When InGaO3 (Cm) (+1.6% uniaxial strain along [001], other dimensions held) is calculated with r2SCAN meta-GGA, the effective mass of electrons is 0.21 mₑ. We ran DFT-LDA on Cu3AgI4 (P-43m) and found that its volume per atom is 27.6 Å³/atom. We ran DFT (PBEsol) on TaNbC2 (C2/m) (under uniaxial strain of +1.6% in the [001] direction, other dimensions fixed) and found that its density of electronic states g(E) within roughly 0.2 eV on either side of the Fermi level is 0.350 states/eV per atom, its energy difference ΔE with respect to the unstrained lattice is 4.639 meV atom⁻¹ and its σ_uniaxial (tensile > 0) is 9.182 GPa. When W2CoAsP2 (C2/m) is calculated with DFT (PBE), the cell length a is 12.71 Å, the cell parameter along the b axis is 3.309 Å, the unit cell dimension c is 8.590 Å and the lattice parameter β (conventional cell) is 103.7 degrees. We ran SevenNet-0 (machine-learned potential) on S (P3221) (remark: doubtful: it relaxed to a cell whose proportions differ from the given one's by over 8%) and found that its GH is 1.65 GPa, its E_Hill is 4.34 GPa and its Poisson's ratio from the Hill-averaged bulk and shear moduli is 0.316. Experiment gives S (Fddd) a Young's modulus of 19.4 GPa. Experiment gives S (amorphous, glassy) a shear modulus of 2.1 GPa (273 K) and a Poisson's ratio of 0.379 (273 K). We ran DFT (PBEsol) on PbCdS2 (Cm) and found that its effective mass of electrons is 0.71 mₑ. We ran MACE-MPA-0 (machine-learned potential) on a sheet of PdSe2 and found that its mean in-plane stiffness (2D Young's modulus) is 55.79 N/m. When YNi2B2C (I4/mmm) is calculated with DFT (PBE), the volume per atom is 10.9 Å³/atom. We ran DFT (PBE) on SnGeS2Se2 (P2/m) and found that its calculated band gap Eg is 0.27 eV. When a sheet of SnSe (on the lattice of GeSe) is calculated with HSE06 hybrid DFT, the E_vac − E_CBM is 2.98 eV. When Pb2SnSe3 (P-3m1) (pressurized to 2 GPa) is calculated with DFT (PBE), the volume per atom is 28.2 Å³/atom. We ran revPBE on RuFeNiAl (F-43m) (remark: doubtful: it includes the strain energy of another functional's geometry) and found that its ΔHf is -0.36 eV atom⁻¹. When Pd2Pt3 (I4/mmm) is calculated with SevenNet-0 (machine-learned potential), the ΔHf is 0.00 eV atom⁻¹. When BiRuLa2O6 (R3) (at 5 GPa) is calculated with vdW-DF-C09, the calculated band gap Eg is 0.00 eV. When HfTiSi2 (Pmc2_1) (under uniaxial strain of -3% in the [010] direction, other dimensions fixed) is calculated with DFT (PBEsol), the mean nearest-neighbour (NN) spacing is 2.488 Å, the shortest bond length from Ti to its first coordination sphere is 2.587 Å and the maximum first-shell bond length around titanium is 2.754 Å. We ran vdW-DF-cx on HfZr3WC5 (R3m) (+3% uniaxial strain along [11-20], other dimensions held) and found that its density of electronic states g(E) within roughly 0.2 eV on either side of the Fermi level is 0.230 states/eV per atom. We ran MACE-MPA-0 (machine-learned potential) on L12 Ag3Au (Pm-3m) and found that its ΔHf is -0.04 eV atom⁻¹. When elemental rhodium (Fd-3m) is calculated with DFT-LDA (remark: doubtful), the volume per atom is 14.1 Å³/atom. Experiment gives Rh (Fm-3m) a volume of 13.75 Å³/atom (diffraction). When CaCdZn2O4 (Amm2) (-1.5% equibiaxial strain in (010)) is calculated with vdW-DF-C09, the calculated band gap Eg is 0.91 eV. When GeSi9 (I-4) (-0.8% equibiaxial strain in (001)) is calculated with DFT (PBE), the calculated band gap Eg is 0.48 eV. We ran DFT (PBEsol) on Mg3ZnO4 (P4/mmm) and found that its calculated minimum direct energy gap is 3.240 eV. When AuInSe2 (P3m1) is calculated with PET-MAD-S 1.6 (machine-learned potential) (remark: without LO-TO splitting), the maximum zone-center phonon frequency (no LO-TO splitting) is 217 1/cm. When Hf4NbN5 (I4/mmm) (+1.2% biaxial strain in the (100) plane) is calculated with DFT (PBE), the volume per atom is 11.7 Å³/atom. When Ag2Cu3Se4 (P-43m) (-0.8% equibiaxial strain in (001)) is calculated with DFT-LDA, the energy difference ΔE with respect to the unstrained lattice is 0.283 meV atom⁻¹ and the direction-averaged in-plane stress σip (positive for tension) is -0.262 GPa.